DFT results

With HSE06, we obtain for the cubic ScHfRhCo(110) surface in F-43m (4.5 Å thick) a calculated bandgap energy of 0.00 eV.
With HSE06, we obtain for a (110) film of NbCu2 (about 10 Å thick ({100} on the underlying cubic axes)) a calculated bandgap energy of 0.00 eV.
Calculations on the rhombohedral Cd4HgS4Se(11-20) surface in R3m (8.3 Å thick) with HSE06 yield a calculated bandgap energy of 2.26 eV.
With rev-vdW-DF2, we obtain for rhombohedral HgSnBi2 in R-3m a calculated bandgap energy of 0.00 eV.
Calculations on the hexagonal Pt2Si3(10-10) surface in P63/mmc (10.1 Å thick) with PBEsol yield a calculated bandgap energy of 0.00 eV.
With HSE06, we obtain for the (001) surface of Mo in Pm-3n (8.1 Å film) a calculated bandgap energy of 0.00 eV. As measured, bulk Mo (phase not stated) has a band gap of 0 eV (a metal, no gap).
Calculations on a 2D sheet of monoclinic ordered MoSe0.5S1.5 in Pm (1-layer slab) with rev-vdW-DF2 yield a calculated bandgap energy of 1.67 eV. Experiment gives MoSe0.5S1.5 (alloy, P63/mmc) an optical gap of 1.79 eV (1 layer, photoluminescence).
Calculations on a (100) film of BaSr8Ca4 (about 7 Å thick (on the ordered crystal's own axes), with Eu for the outermost Ca) with HSE06 yield a calculated bandgap energy of 0.00 eV.
With PBEsol, we obtain for tetragonal Pb2OF2 in P42/nmc a calculated bandgap energy of 2.77 eV.
With vdW-DF-cx, we obtain for tetragonal InGaWO6 in P-421m a calculated bandgap energy of 1.42 eV.
Calculations on the monoclinic Zr3NbBi(001) surface in C2/m (11.0 Å thick) with HSE06 yield a calculated bandgap energy of 0.00 eV.
With r2SCAN, we obtain for the (11-20) surface of Ca2LuSbO6 in R-3 (8.6 Å film) a calculated bandgap energy of 2.70 eV.
Calculations on a (10-10) surface slab of TiPdIn (thickness: approx. 8 Å) with PBEsol+DMFT yield a calculated bandgap energy of 0.00 eV.
Calculations on a (110) film of GdCu (about 12 Å thick, with Mg for the outermost Cu) with HSE06 yield a calculated bandgap energy of 0.00 eV.
With r2SCAN+rVV10, we obtain for monoclinic HfZrTaTe6 in Cm a calculated bandgap energy of 0.00 eV.
Calculations on the (010) surface of Ba2SbSnP in P21/m (6.9 Å film) with PBEsol yield a calculated bandgap energy of 0.96 eV.
With PBEsol, we obtain for the monoclinic CsMgInAs2(010) surface in C2/m (4.4 Å thick) a calculated bandgap energy of 1.26 eV.
Calculations on CoPt2Si3 in P21/m with HSEsol yield a calculated bandgap energy of 0.00 eV.
With HSE06, we obtain for MgTe in P42/mnm a calculated bandgap energy of 3.28 eV. Measurements on MgTe (phase not stated) find a band gap of 3.5 eV (approximate value).
With HSE06, we obtain for the tetragonal Sc4Zr5(101) surface in I4/mmm (8.1 Å thick) a calculated bandgap energy of 0.00 eV.
Calculations on GaSb in R-3m with LDA yield a calculated bandgap energy of 0.00 eV. When GaSb (zincblende, F-43m) is measured, the band gap is 0.81 eV (4 K).
With HSE06, we obtain for the hexagonal Y3PtZn3Si2(10-10) surface in P-62m (5.9 Å thick) a calculated bandgap energy of 0.00 eV.
With PBEsol+DMFT, we obtain for monoclinic Co3CuNi4 in P2/m a calculated bandgap energy of 0.00 eV.
Calculations on BaPt2GeBi in P21/m with r2SCAN yield a calculated bandgap energy of 0.00 eV.
With r2SCAN+D3(BJ), we obtain for monoclinic Bi5SbSe2Te7 in Cm a calculated bandgap energy of 0.48 eV.
With WC, we obtain for rhombohedral dizirconium carbide (Zr2C) in R-3m a calculated bandgap energy of 0.00 eV.
Calculations on the monoclinic Sc2Ge2Se5(010) surface in Cm (5.5 Å thick) with HSE06 yield a calculated bandgap energy of 2.37 eV.
With PBEsol, we obtain for Pd3PtCu4 in Im-3m a calculated bandgap energy of 0.00 eV.
With HSE06+D3(BJ), we obtain for SnHgSe2 in R3m a calculated bandgap energy of 0.76 eV.
With r2SCAN, we obtain for the monoclinic LiBaGaP2(100) surface in C2/m (16.2 Å thick) a calculated bandgap energy of 0.67 eV.
With HSE06, we obtain for a (11-20) film of Ti2O3 (about 8 Å thick, with S for the outermost O) a calculated bandgap energy of 0.00 eV.
Calculations on the tetragonal Cs5AgBr4(110) surface in I4/mmm (10.8 Å thick) with PBEsol yield a calculated bandgap energy of 1.87 eV.